{"formula": "Ga4TeSe2S", "sg": "P3m1", "case": "P3m1 order with 0% unlike pairs", "xc": "PBE+D3(BJ)", "atomic volume [Å^3/atom]": 25.1}
{"formula": "bcc Na", "experiment": "band gap = 0 eV (bcc, a metal, no gap)", "xc": "r2SCAN+D4", "computed VBM–CBM gap [eV]": 0.00}
{"formula": "Co2Fe2N", "sg": "No. 123", "case": "under 2.5 GPa pressure", "xc": "vdW-DF-C09", "electronic density of states near the Fermi level (within about 0.2 eV) [states/eV per atom]": 0.936, "spin polarisation near the Fermi level [%]": -36.32, "maximum spin magnetic moment on a single atom [μ_B]": 2.284}
{"formula": "SSn", "sg": "No. 194", "experiment": "SSn (Pnma): shear modulus = 23.1 GPa (at room temperature, from the speeds of sound, on a sintered polycrystal), Young's modulus = 39.6 GPa (ultrasonic pulse echo)", "xc": "vdW-DF2", "electronic density of states near the Fermi level (within about 0.2 eV) [states/eV per atom]": 0.032, "VRH shear modulus G [GPa]": 21.87, "aggregate Young's modulus Y (VRH) [GPa]": 56.11, "energy relative to the Pnma phase [meV atom⁻¹]": 96.21}
{"formula": "GaSe", "sg": "No. 225", "xc": "vdW-DF-C09", "electronic density of states near the Fermi level (within about 0.2 eV) [states/eV per atom]": 0.429, "average electron speed at the Fermi level [10⁵ m/s]": 9.409, "energy relative to the P63mc phase [meV atom⁻¹]": 125.6}
{"formula": "CrMnO8V2", "sg": "No. 12", "case": "+0.5% isotropic strain within the (001) plane", "xc": "MACE-MPA-0 (machine-learned potential)", "strain energy Es [meV atom⁻¹]": 0.371, "mean biaxial stress (tension positive) [GPa]": 0.928}
{"formula": "TiPtS2Se2", "sg": "C2/m", "xc": "rVV10", "mean bond length between the Ti site and its 6 nearest neighbours [Å]": 2.544}
{"formula": "Ag6SnZn", "sg": "No. 25", "case": "under 10 GPa pressure", "xc": "DFT-r2SCAN", "cell parameter a [Å]": 4.607, "b-axis lattice constant [Å]": 5.733, "unit-cell edge length c [Å]": 4.929, "D_calc [g/cm³]": 10.60, "mean nearest-neighbour (NN) spacing [Å]": 2.800, "shortest bond length from Ag to its first coordination sphere [Å]": 2.777}
{"formula": "ScIn2AlO6", "sg": "R3", "case": "R3 order with 46% unlike pairs", "xc": "DFT-PBEsol", "E_form [eV/atom]": -2.44}
{"formula": "cubic Cs3Sb", "sg": "No. 225", "case": "under 0.5 GPa pressure", "experiment": "Cs3Sb (Fm-3m) at ambient pressure: a = 9.128 Å (powder); Cs3Sb (cubic, Fm-3m) at ambient pressure: density = 4.4 g/cm³", "xc": "DFT-PBEsol", "cell parameter a [Å]": 8.929, "D_calc [g/cm³]": 4.856, "mean nearest-neighbour (NN) spacing [Å]": 3.866, "shortest bond length from Cs to its first coordination sphere [Å]": 3.866, "maximum distance from Cs to its first-shell neighbors [Å]": 3.866, "volume change [%]": -3.761}
{"formula": "Hf2SiGe", "sg": "C2/m", "xc": "WC", "electronic density of states near the Fermi level (within about 0.2 eV) [states/eV per atom]": 0.422, "average electron speed at the Fermi level [10⁵ m/s]": 5.066}
{"formula": "CGePbTe", "case": "sheet, +1% equibiaxial in-plane strain", "xc": "DFT-PBEsol", "electronic density of states near the Fermi level (within about 0.2 eV) [states/eV per atom]": 0.227, "strain energy Es [meV atom⁻¹]": 3.438, "avg. in-plane σ2D (tension > 0) [N/m]": 2.364}